r²SCAN predicts that a neutral sulfur interstitial (S_i) in La5Pb3S (space group P63/mcm) (36-site supercell) (remark: doubtful: a reported test of magnetic order or of stability may not show what is said of it) has a largest displacement of a host atom of 1.067 Å. PET-OMat-S (machine-learned potential) gives Ti6Ni7 (space group R-3m) an elastic tensor component C44 of 56.82 GPa, a Hill-averaged Poisson ratio of 0.294, an aggregate compressional wave velocity V_P of 6.151 km s⁻¹, a transverse wave speed c_T in a polycrystalline solid of 3.321 km s⁻¹ and a Debye temperature from elastic constants of 467.1 K. HISS gives a neutral Pd vacancy in TiNbPdZn (space group P4mm) (32-atom cell) a DOS within ~0.4 eV of E_F of 0.518 states/eV per atom. r²SCAN gives FeMn6Pd (space group Pmm2) (remark: doubtful) a DOS within ~0.4 eV of E_F of 0.840 states/eV per atom, a spin polarization near the Fermi level of -14.96 % and a highest spin moment of any atom of 3.934 Bohr magnetons. r²SCAN predicts that an indium dopant on a cadmium site (In_Cd) in ordered Cd0.5Zn0.5O (space group Cmmm) (1 of 8 replaced) has a substitutional energy of -0.80 eV. HSE06 gives a V3P(100) slab (space group I-4) (11.6 Å slab) an electron work function of 3.34 eV. r2SCAN+rVV10 predicts that a neutral Zn vacancy (9-fold site) in Sr3Zn8Ga3 (space group P-1) (28-atom cell, from the pure elements) (remark: doubtful: a label or description may not fit the structure that was computed) has an energy of formation of 0.60 eV. r²SCAN gives a germanium dopant on an aluminum site (Ge_Al) (site 2 of 2) in Ga4Al4PAs7 (space group R3) (1 of 8 replaced) a highest spin moment of any atom of 0.103 Bohr magnetons. r²SCAN predicts that an iron dopant on a palladium site (Fe_Pd) (site 3 of 3) in Y3Pd2Cu (space group P-3m1) (1 of 12 replaced) has an a of 4.932 Å, a length of lattice vector c of 12.10 Å, an average bond length at the dopant site (8 nearest neighbors) of 3.026 Å and a relative change in mean atomic volume of -0.034 %. PBEsol gives D019 MoCo3 an a of 5.040 Å and a length of lattice vector c of 4.029 Å. When it is measured, a = 5.12, c = 4.11 Å (D0_19). DD-RSH-CAM gives the neutral krypton interstitial (Kr_i) in BeZnTe2 (space group Pmc21) (32-site supercell) a calculated maximum gap around the Fermi energy of 2.466 eV and a calculated highest occupied to lowest unoccupied eigenvalue gap of 2.466 eV. HSE06 gives a RhNiP(10-10) slab (space group P-62m) (10.2 Å slab) a calculated band gap E_g of 0.00 eV. r2SCAN+SOC gives a neutral tungsten vacancy defect (Vac_W) (next to 4 Ge and 6 Si) in W2Mo2GeSi7 (space group P4mm) (48-atom cell, μ_i = μ_i(pure element)) (remark: doubtful: it includes the strain energy of another functional's geometry) an energy of formation of 3.11 eV. PBEsol gives a Pd4AuZn5(110) slab (space group P4/mmm) (8.1 Å slab) a surface energy of 1.51 J/m². LDA gives a BaNiGe(100) slab (space group P4/nmm) (10.3 Å slab) (remark: doubtful: it includes the strain energy of another functional's geometry) a surface energy of 0.91 J/m². rVV10 gives an iodine dopant on a chlorine site (I_Cl) (site 1 of 2) in Bi2STeCl2 (space group P3m1) (1 of 8 replaced) a calculated maximum gap around the Fermi energy of 0.816 eV and a calculated highest occupied to lowest unoccupied eigenvalue gap of 0.816 eV. HSE06 predicts that a neutral Te-on-Se antisite in Mo2S2SeTe (space group R3m) (24-atom cell) has a calculated maximum gap around the Fermi energy of 1.023 eV and a calculated highest occupied to lowest unoccupied eigenvalue gap of 1.023 eV. r2SCAN+D3(BJ)+SOC predicts that the (100) surface of MgPd5Zn2 (space group I4/mmm) (8.2 Å film) has a DOS within ~0.2 eV of E_F of 0.238 states/eV per atom. rev-vdW-DF2 predicts that a tungsten dopant on a silicon site (W_Si) in CaF2-type cobalt disilicide (1 of 16 replaced) (remark: doubtful: it includes the strain energy of another functional's geometry) has a substitutional energy of 0.70 eV. PBEsol predicts that a slab cut parallel to the (111) plane of Cs2MnBr6 (with a thickness of about 12 Å, orientation given in the ordered crystal's own axes) has a highest spin moment of any atom of 2.954 Bohr magnetons. HSE06 predicts that the neutral hydrogen interstitial (H_i) in Cd6SSe4Te (space group Cm) (36-site supercell) has a calculated maximum gap around the Fermi energy of 1.137 eV and a calculated highest occupied to lowest unoccupied eigenvalue gap of 0.000 eV. r²SCAN gives the (100) surface of MgY4In3 (space group I4/mmm) (5.2 Å film) an electron work function of 3.57 eV. EAM (force field) predicts that Ta2AgPd3Cu2 (space group I4/mmm) (remark: doubtful: it relaxed to a cell whose proportions differ from the given one's by over 8%) has an average volume per atom of 15.6 A^3/atom. SCAN+rVV10 predicts that a platinum dopant on a magnesium site (Pt_Mg) in dimagnesium silicide (space group Fm-3m) (1 of 16 replaced) (remark: doubtful) has a substitutional energy of 0.03 eV. LDA gives a Zr4Sn2CN(11-20) slab (space group P-3m1) (5.0 Å slab) an electron work function of 3.52 eV. r²SCAN predicts that Ni substituting for In (site 1 of 2) in bixbyite In2O3 (space group Ia-3) (1 in 16) (remark: doubtful) has a calculated maximum gap around the Fermi energy of 0.986 eV and a calculated highest occupied to lowest unoccupied eigenvalue gap of 0.351 eV. In the lab, undoped In2O3 (Ia-3) shows a band gap of 2.93 eV (single crystal, photoelectron spectroscopy). r2SCAN+SOC predicts that a TiAg4(100) slab (space group I4/m) (12.8 Å slab) (remark: doubtful: it includes the strain energy of another functional's geometry) has a surface energy of 1.64 J/m². HSE06 predicts that a (110) film of AgZnTe2 (about 9 Å thick) has a calculated band gap E_g of 0.00 eV. TASK predicts that VPdS2 (space group P-6m2) has a DOS within ~0.4 eV of E_F of 0.584 states/eV per atom. r²SCAN predicts that Zn substituting for Ir in L10 VIr (space group P4/mmm) (1 in 16) has an a of 2.732 Å, a length of lattice vector c of 3.655 Å, an average bond length at the dopant site (12 nearest neighbors) of 2.722 Å and a relative change in mean atomic volume of 0.002 %. BEEF-vdW predicts that a V5Pt4Ni(101) slab (space group P4/mmm) (7.9 Å slab) (remark: doubtful: it includes the strain energy of another functional's geometry) has a surface energy of 2.45 J/m². PBEsol gives TaMnCo2 (space group Fm-3m) a DOS within ~0.4 eV of E_F of 0.758 states/eV per atom, a spin polarization near the Fermi level of 20.89 % and a highest spin moment of any atom of 3.283 Bohr magnetons.